Crystal	Symmetry	Method	Remark	Maximum zone-center phonon frequency (no LO-TO splitting) [cm-1]	experimental value
PbBi2HfO6	R3	MACE-MPA-0+D3(BJ) (machine-learned potential)	without LO-TO splitting	573	-
HfNbZn6	P4/mmm, no. 123	SevenNet-l3i5 (machine-learned potential)	without LO-TO splitting	212	-
Fe2CuAlC	P4/mmm, no. 123	PET-OMat-S (machine-learned potential)	without LO-TO splitting	670	-
Ti4RuCu3	Pmm2, no. 25	PET-OMat-S (machine-learned potential)	without LO-TO splitting	291	-
NiIn2S4	I-4, no. 82	MACE-MPA-0 (machine-learned potential)	without LO-TO splitting	279	-
Cs2WI6	Fm-3m	PET-OMat-S (machine-learned potential)	without LO-TO splitting	150	-
Sr2IrZn	P21/m	PET-OMat-S (machine-learned potential)	without LO-TO splitting	186	-
Ir6GaAl5	Cmmm, no. 65	SevenNet-0 (machine-learned potential)	without LO-TO splitting	383	-
IrPt4Al5	P4/mmm, no. 123	GGA-PBEsol	without LO-TO splitting	385	-
Y3Pt3Sn	Cmcm, no. 63	r²SCAN	doubtful: it relaxed to a cell whose proportions differ from the given one's by over 8%; without LO-TO splitting	180	-
Rb4MoS4	P-43m, no. 215	SevenNet-l3i5 (machine-learned potential)	without LO-TO splitting	357	-
ordered LuTe0.5S0.5	R3m, no. 160	GGA-PBEsol	without LO-TO splitting	314	-
Rh6Zn3Al2Ga	Cmmm, no. 65	GGA-PBEsol	without LO-TO splitting	336	-
Sc3TiAl2O9	P-3m1	MACE-MPA-0 (machine-learned potential)	without LO-TO splitting	913	-
Sc2OsPd	P4/mmm, no. 123	GGA-PBEsol	without LO-TO splitting	334	-
Co5RuCu	I4mm	SevenNet-0 (machine-learned potential)	without LO-TO splitting	238	-
YFeB	P4/nmm, no. 129	PET-OMat-S (machine-learned potential)	without LO-TO splitting	530	-
ordered LuSe0.8S0.2	I4/mmm, no. 139	PET-OMAD-S (machine-learned potential)	without LO-TO splitting	358	-
Sc4HfTaCo6	I4/mmm, no. 139	SevenNet-0 (machine-learned potential)	without LO-TO splitting	205	-
low cristobalite (SiO2)	-	GGA-PBEsol	without LO-TO splitting	1184	highest zone-centre phonon = 1196 cm⁻¹ (powder, infrared spectroscopy)
RbAgCu2H4	F-43m, no. 216	PET-OMat-S (machine-learned potential)	without LO-TO splitting	1908	-
BaSrSnO4	Cmcm	rigid-ion Morse (force field)	without LO-TO splitting	835	-
TiRhAuSn	F-43m, no. 216	PET-MAD-S 1.6 (machine-learned potential)	without LO-TO splitting	177	-
Cd6S4SeTe	P3m1	Stillinger-Weber (force field)	without LO-TO splitting	369	-